Computed values

Sr₈GaV₃O₁₆ [C2/m, no. 12] by r²SCAN+U -> atomic volume 13 Å^3/atom
Y₂MoO₆ [P2/c, no. 13] by r2SCAN -> atomic volume 12 Å^3/atom; vs observed: Y2MoO6 (C2/c): volume = 12.70 Å³/atom (diffraction)
MgBe₃Te₄ [P6₃mc, no. 186] by r²SCAN+rVV10 -> atomic volume 25 Å^3/atom
CsZr₈Te₉ [P-6m2, no. 187] by r2SCAN -> atomic volume 26 Å^3/atom